First-principles data

Within HSE06@PBE, Zn6SSe5 (space group P1) is found to have a calculated largest Eg near the Fermi energy of 2.518 eV and a calculated energy of the lowest unoccupied state relative to the highest occupied state of 2.518 eV.

Within PBE, the neutral Si vacancy (next to 2 Ge, 3 Si and 5 W) in W3Ge2Si4 (space group No. 42) (27-site supercell, all Δμ = 0 relative to the elemental phases) is found to have a ΔEf of 2.13 eV.

Within LDA, the (010) surface of Pt3S2Se4 (space group Cm) (5.6 Å film) is found to have a mean nearest-neighbor separation of 2.366 Å, a geometric slab thickness excluding atomic radii of 3.488 Å and a shortest interatomic contact of 2.266 Å.

Within WC, the (11-20) facet of Mg2Zn3S5 (space group No. 160) (5.8 Å thick) is found to have a CBM depth below vacuum of 3.01 eV.

A neutral As-on-In antisite in Pt10In2AsP (space group Pmmm) (28-atom cell, from the pure elements) was studied in optB88-vdW (remark: doubtful: it includes the strain energy of another functional's geometry), where its ΔEf equals 1.81 eV.

Within PBEsol, the (100) facet of platinum dibismuthide (PtBi2) (space group No. 139) (8.5 Å thick) is found to have a DOS near EF (about ±0.2 eV) of 0.491 states/eV per atom.

Within PBEsol, Sr3CaMg8 (space group No. 156) is found to have a volume of 29.7 Å^3/atom.

Within LDA, the (11-20) surface of RbLiO (space group P63/mmc) (3.4 Å film) is found to have a CBM depth below vacuum of 1.15 eV.

A sheet of 2H-WSSe (4 layers thick) was studied in r²SCAN+D3(BJ) (remark: doubtful: the gap is so narrow that the bands may be crossed or inverted), where its calculated band gap equals 0.03 eV. As measured, WSSe (P3m1) has an optical gap of 1.84 eV (film, 1 layer, photoluminescence band centre).

Within PBEsol, the (100) facet of WMo2 (space group No. 69) (6.3 Å thick) is found to have a DOS near EF (about ±0.2 eV) of 1.231 states/eV per atom.

Within PBE, a (001) film of CuAl4 (about 12 Å thick ({311} on the underlying cubic axes), with Sn for the outermost Al) (remark: doubtful) is found to have a DOS near EF (about ±0.2 eV) of 0.303 states/eV per atom.

Within SevenNet-0 (machine-learned potential), the (100) facet of Ni2GeSi (space group No. 31) (6.8 Å thick) is found to have a γ_surf of 1.27 J/m2.

Pd substituting for Pt (site 4 of 4) in Zr3TiPt4Si4 (space group Pm) (1 in 8) was studied in r2SCAN (remark: doubtful: the average over energy may be far from the value at the Fermi level itself, and can even change the other way), where its DOS near EF (about ±0.4 eV) equals 0.293 states/eV per atom.

SnC2Si2 (space group No. 8) was studied in PBEsol, where its DOS near EF (about ±0.4 eV) equals 0.221 states/eV per atom.

Within PET-OMat-S (machine-learned potential), the (10-10) facet of tungsten mononitride (WN) (space group No. 186) (10.0 Å thick) is found to have a γ_surf of 0.90 J/m2.

The (110) facet of ScTaMnCo (space group No. 99) (8.6 Å thick) was studied in PBE (remark: doubtful), where its E_vac − EF equals 4.15 eV.

Within r²SCAN+rVV10, a sheet of Ge3Bi3SbAs2Se12 (remark: doubtful) is found to have an E_vac − E_VBM of 4.96 eV.

Within PBE+D3(BJ), WMoS4 (space group No. 51) is found to have a volume of 17.3 Å^3/atom.

Within HSE06, YInAl4N6 (space group No. 8) is found to have a calculated band gap of 3.59 eV.

rock-salt LaSb (space group Fm-3m) was studied in PBEsol, where its cell parameter a equals 6.451 Å. Experimentally, it has a = 6.49 Å (rock salt).

An In dopant on a Sn site (6-fold site) in tin nitride (Sn3N4) (space group No. 141) (1/12 substitution) was studied in r²SCAN+D3(BJ), where its net spin magnetisation per cell equals 1 μB and its maximum site-projected spin moment equals 0.106 μB.

The neutral S vacancy (site 2 of 3) in a sheet of PdNb2S6 (supercell of 27 atoms) was studied in PBEsol (remark: doubtful: the average over energy may be far from the value at the Fermi level itself, and can even change the other way), where its DOS near EF (about ±0.4 eV) equals 0.236 states/eV per atom.

Lu3Sc5Te (space group No. 189) was studied in PBE, where its E_f equals -0.27 eV atom⁻¹.

A neutral As self-interstitial in InGaAs2 (space group No. 115) (24-site supercell, all Δμ = 0 relative to the elemental phases) was studied in PBE (remark: doubtful: it includes the strain energy of another functional's geometry), where its ΔEf equals 3.03 eV.